Calculated properties

[DFT (PBE)] Zn2HfGeO6 (R3, no. 146): calculated band-gap energy = 2.8 eV
[PBE+D3(BJ)] orthorhombic zinc germanium nitride: calculated band-gap energy = 2.1 eV; vs measured: band gap 3.2 eV
[r2SCAN+rVV10] AgInCuSn (Pmn21, no. 31), (100) facet, 6.2 Å film: calculated band-gap energy = 0.0 eV
[HSE06 hybrid DFT] Sb2Se2Te (R-3m), sheet, 1 layer: calculated band-gap energy = 1.2 eV
[r2SCAN+rVV10] scheelite-type sodium perrhenate: calculated band-gap energy = 3.8 eV
[HSE06@PBE] SnSiO4 (Cmmm), (010) surface, 12.9 Å film: calculated band-gap energy = 3.2 eV
[DFT (PBEsol)] RhCo (Amm2, no. 38), (010) facet, 5.5 Å film: calculated band-gap energy = 0.0 eV
[DFT (PBEsol)] In3Al2P2As3 (R3m): calculated band-gap energy = 0.6 eV
[vdW-DF2] thortveitite-type indium germanate (C2/m, no. 12), (110) facet, 5.2 Å film: calculated band-gap energy = 1.4 eV; vs measured: bulk In2Ge2O7 (C2/m): band gap 4.43 eV
[HSEsol] MgZnO2 (R-3m): calculated band-gap energy = 4.0 eV; vs measured: Mg0.5Zn0.5O (alloy): band gap 4.5 eV (film)
[HSE03] GeBi2Te4 (R-3m), sheet, 1 layer: calculated band-gap energy = 1.3 eV; vs measured: bulk GeBi2Te4 (R-3m): band gap 0.18 eV
[HSE06@PBE] R-niobium pentoxide, (110) facet, 7.3 Å film: calculated band-gap energy = 4.6 eV; vs measured: Nb2O5 (phase not stated): band gap 3.4 eV (n-type)
[DFT (PBEsol)] CrCdSTe (P3m1, no. 156), (11-20) facet, 7.6 Å film: calculated band-gap energy = 0.2 eV
[HSEsol] wurtzite cadmium selenide, (10-10) facet, 14.8 Å film: calculated band-gap energy = 1.9 eV; vs measured: bulk CdSe (hexagonal, P63mc): band gap 1.7 eV
[HSE06 hybrid DFT] Mg2FeNiF8 (Immm, no. 71): calculated band-gap energy = 3.3 eV
[PBE+D3(BJ)] γ-gallium selenide, 2D sheet, 2 layers: calculated band-gap energy = 1.5 eV; vs measured: GaSe (R3m): band gap 3.5 eV (film, doped, 1 layer, 77 K, Scanning tunnelling spectroscopy)
[HSE06@PBE] Ga2AlAsSb2, (010)-cut slab, about 9 Å thick ({100} on the underlying tetragonal axes): calculated band-gap energy = 1.3 eV
[DFT (PBEsol)] Pd2GeSi (P21, no. 4), (100) facet, 4.9 Å film: calculated band-gap energy = 0.0 eV
[SCAN] rock-salt CsCl (Fm-3m), (110) surface, 22.5 Å film: calculated band-gap energy = 4.8 eV; vs measured: bulk CsCl (Pm-3m): band gap 8.3 eV
[PBE+D3(BJ)] HfTiSe4 (C2/m), sheet, 3 layers: calculated band-gap energy = 0.0 eV
[DFT-LDA] SnPtSe4 (C2/m, no. 12), 2D sheet, 1 layer: calculated band-gap energy = 0.7 eV
[HSE06@PBE] wurtzite gallium antimonide (P63mc, no. 186): calculated band-gap energy = 0.7 eV; vs measured: GaSb (P63mc): band gap 0.84 eV (nanostructure, monochromated valence EELS onset)
[r2SCAN+rVV10] ZrSnS4 (P2/m, no. 10), 2D sheet, 1 layer: calculated band-gap energy = 0.6 eV
[HSEsol] hafnium silicon selenide (P4/nmm, no. 129), (100) facet, 3.6 Å film: calculated band-gap energy = 0.0 eV
[DFT (PBE)] GeSiCSn (R3m), (11-20) surface, 11.2 Å film: calculated band-gap energy = 0.0 eV
[DFT (PBE)] TaTiSi2 (Pmc21, no. 26): calculated band-gap energy = 0.0 eV
[r2SCANh] barium tellurate (I41/a, no. 88): calculated band-gap energy = 4.1 eV
[rVV10+SOC] InSbSeTe2 (R3m, no. 160): calculated band-gap energy = 0.0 eV
[DFT (PBEsol)] Al4AsP3 (P-43m): calculated band-gap energy = 1.1 eV
[HSE06@PBE] CdTeMoO6 (P-421m, no. 113), 2D sheet, 2 layers: calculated band-gap energy = 4.5 eV; vs measured: bulk CdTeMoO6 (tetragonal, P-421m): band gap 3.59 eV
[DFT (PBEsol)] CsCl-type TiOs, (110) facet, 10.8 Å film: calculated band-gap energy = 0.0 eV; vs measured: bulk TiOs (B2, Pm-3m): band gap 0 eV (a metal, no gap)
[optB88-vdW] TiMoAl4 (C2/m, no. 12): calculated band-gap energy = 0.0 eV